DFT results

## N₃Ti₄ (space group I4/mmm)
r2SCAN results
atomic volume: 10.8 Å³ per atom

## Ca₂N₂Ni (space group C2/m), +0.5% uniaxial deformation along [010]
r2SCAN results
calculated band gap: 0.00 eV

## Ag₄MnPd₃ (space group Immm)
MACE-MPA-0 (machine-learned potential) results
arithmetic mean of the Voigt and Reuss shear moduli: 37.04 GPa
E_Hill: 99.72 GPa
isotropic Poisson ratio (VRH): 0.346
polycrystalline longitudinal sound velocity: 3.949 km/s
S-wave velocity of the polycrystalline material: 1.916 km/s
θD from elastic constants: 251.4 K

## InNb₆Sn (space group Pm-3)
HSE06 results
remark: doubtful: it includes the strain energy of another functional's geometry
formation energy per atom: -0.16 eV per atom

## Fe₃Ni₅ (space group Cmmm)
EAM (force field) results
bulk modulus B: 149 GPa

## Nb₅Si₃Ti (space group R3)
PBEsol results
atomic volume: 17.1 Å³ per atom

## Zr4In2AlGa (space group Cmmm), +2% biaxial strain in the (001) plane
PBEsol results
atomic volume: 20.5 Å³ per atom

## Ag₂Cu₂Pd₅Sn₃ (space group Imm2), ε = +2.4% along [001], all other strain components zero
HISS results
calculated band gap: 0.00 eV

## In₂O₅Zn₂ (space group P-3m1)
evGW0@r2SCAN results
calculated band gap: 2.44 eV
expt.: In2O5Zn2 (phase not stated): band gap 2.8 eV (n-type conducting)

## AuAlSe2 (space group R-3m)
rev-vdW-DF2 results
lowest ω_opt(Γ) (< 0 if imaginary): 55.05 cm⁻¹

## Fe4Ni5 (space group I4/mmm)
MACE-MPA-0 (machine-learned potential) results
remark: doubtful: the cell is unstable against strain in DFT
arithmetic mean of the Voigt and Reuss shear moduli: 77.75 GPa
E_Hill: 204.0 GPa
C11: 302.1 GPa
C12: 85.13 GPa
C13: 154.7 GPa
C33: 235.4 GPa

## Ca₂Cl₆Pb (space group P-31m), under biaxial strain of +0.75% in the (0001) plane
HSE06+D3 results
calculated band gap: 5.07 eV

## Al₂As₃In₂Sb (space group Fmm2)
SCAN+rVV10 results
orientationally averaged effective hole mass (harmonic average): 0.133 m₀

## Zr5WZn2 (space group I4/mmm)
HSE06 results
formation energy per atom: -0.02 eV per atom

## Ga₄GeSe₈Sn (space group R3m)
LDA results
D(E) averaged from about 0.4 eV below to about 0.4 eV above EF: 0.367 states/eV per atom

## Al₂As₃In₄Sb₃ (space group P-4m2), biaxially strained by +2.4% in the (001) plane, cell otherwise fixed
r2SCAN results
absorption edge at α = 10 μm⁻¹: 1.649 eV
power reflection coefficient at 589 nm: 37.86 %
refractive index at 589 nm: 3.849
refractive index at 193 nm: 0.926
extinction coefficient at 193 nm: 2.196

## CCdN₂ (space group I-42d), in the ZnCN₂ lattice
PBEsol results
remark: without LO-TO splitting
ω_max(Γ): 2120 cm⁻¹

## PtSn2Nb2S10 (space group P-3m1), at 4 GPa
rev-vdW-DF2 results
atomic volume: 19.0 Å³ per atom

## AsMnMo (space group P4/nmm)
revTPSS results
remark: not the ground state; doubtful
formation energy per atom: -0.09 eV per atom

## Fr₂H₄Ni (space group I4/mmm)
r2SCAN+rVV10 results
formation energy per atom: -0.21 eV per atom

## BiCsSSe (space group R3m), under biaxial strain of +0.8% in the (0001) plane
r2SCAN+SOC results
orientationally averaged effective hole mass (harmonic average): 0.815 m₀
strain energy Es: 0.784 meV per atom
direction-averaged in-plane stress σip (positive for tension): 0.480 GPa

## C₄F₆I₂Te (space group C2/c)
r2SCAN+D3(BJ) results
formation energy per atom: -0.82 eV per atom

## Cd₅SSe₄SnTe (space group Cm)
EV93 results
D(E) averaged from about 0.4 eV below to about 0.4 eV above EF: 0.090 states/eV per atom

## Mn₃N₂ (space group I4/mmm), under biaxial strain of +2% in the (001) plane
PBEsol results
remark: not the ground state
D(E) averaged from about 0.2 eV below to about 0.2 eV above EF: 0.705 states/eV per atom
spin polarization near the Fermi level: -35.78 %
largest local spin magnetic moment μ_spin: 2.692 μB
magnetocrystalline anisotropy energy (MAE, easy axis positive): -0.208 meV per atom
uniaxial magnetocrystalline anisotropy constant Ku (positive for easy axis): -3.502 MJ/m³
orbital magnetic moment of the most magnetic element: -0.001 μB
expt.: unstrained Mn3N2 (I4/mmm): ordered moment 3.4 μB (for Mn, 11 K, neutron powder diffraction)